ordered Sn₀.₅Si₀.₅O₂ (Cmmm, orthorhombic); PET-OMat-S (machine-learned potential); volume per atom: 10.2 Å3/atom
KV2F7 (Cmmm); PBE+U; volume per atom: 13.4 Å3/atom
NbPtS₄ (P2/m, monoclinic), at 1 GPa; GFN1-xTB (tight binding); volume per atom: 16.0 Å3/atom
ordered PbZr₀.₅Ti₀.₅O₃ (P4mm, tetragonal); SevenNet-l3i5 (machine-learned potential); volume per atom: 14.4 Å3/atom
ordered Ba₀.₅Ca₀.₅Zr₀.₅Ti₀.₅O₃ (F-43m, cubic); PBEsol+U; volume per atom: 13.2 Å3/atom
Al (Fm-3m); PBE; volume per atom: 16.5 Å3/atom; vs measured: volume 16.41 Å³/atom (diffraction)
rock-salt TiN (Fm-3m), -0.8% uniaxial strain along [111]; PBEsol; volume per atom: 9.3 Å3/atom; vs measured: unstrained TiN (Fm-3m): volume 9.51 Å³/atom (diffraction)
Al₂CHgSi (P3m1, trigonal), at 3 GPa; r2SCAN; volume per atom: 17.2 Å3/atom
NbReV₂Zr₂ (C2/m, monoclinic), -1.5% biaxial strain in the (010) plane; PBE; volume per atom: 17.6 Å3/atom
HgPb₃S₅Sn (I4mm, tetragonal), at 2 GPa; CHGNet 0.3.0 (machine-learned potential); volume per atom: 24.6 Å3/atom
thortveitite-type Ge₂In₂O₇ (C2/m, monoclinic), at 10 GPa; PBE; volume per atom: 12.6 Å3/atom; vs measured: Ge2In2O7 (C2/m) at ambient pressure: volume 12.73 Å³/atom (300 K, diffraction)
HfMoN₃Zr (P3m1, trigonal); MACE-MPA-0 (machine-learned potential); volume per atom: 11.4 Å3/atom
ordered Ge₀.₂₅Si₀.₇₅O₂ (P3, trigonal), -1.5% biaxial strain in the (0001) plane; PET-OMAD-S (machine-learned potential); volume per atom: 15.9 Å3/atom
α-BiNbO₄; PBE; volume per atom: 14.4 Å3/atom; vs measured: volume 13.83 Å³/atom (diffraction)
In₆N₅P (P3m1, trigonal), +1.6% biaxial strain in the (0001) plane; r2SCAN; volume per atom: 17.4 Å3/atom
ordered Na₀.₅Li₀.₅S (P3m1, trigonal), P3m1 order with 75% unlike pairs; PBE; volume per atom: 19.8 Å3/atom
NbO₄Ti (Cmmm, orthorhombic); PBEsol; volume per atom: 11.0 Å3/atom
MgO, +0.8% biaxial strain in the (111) plane; PET-OMat-S (machine-learned potential); volume per atom: 9.8 Å3/atom; vs measured: unstrained MgO (Fm-3m): volume 9.28 Å³/atom (77 K, diffraction)
ordered In₀.₅Ga₀.₅Sb (P3m1, trigonal), -1% biaxial strain in the (0001) plane; PBE+D3; volume per atom: 32.0 Å3/atom
SiTi (Cmmm, orthorhombic), +1% biaxial strain in the (100) plane; vdW-DF2; volume per atom: 15.8 Å3/atom
Ta2Nb3VN6 (P3m1), P3m1 order with 5% unlike pairs; r2SCAN; volume per atom: 10.5 Å3/atom
ordered Hf₀.₇₅Zr₀.₂₅N (C2/m, monoclinic), +1% uniaxial strain along [001]; PET-OMat-S (machine-learned potential); volume per atom: 11.8 Å3/atom
cristobalite-like GeSe2 (I-42d), -2.4% uniaxial strain along [100]; PBEsol; volume per atom: 26.4 Å3/atom
CrN₂Ta (P4/mmm, tetragonal); SevenNet-l3i5 (machine-learned potential); volume per atom: 10.0 Å3/atom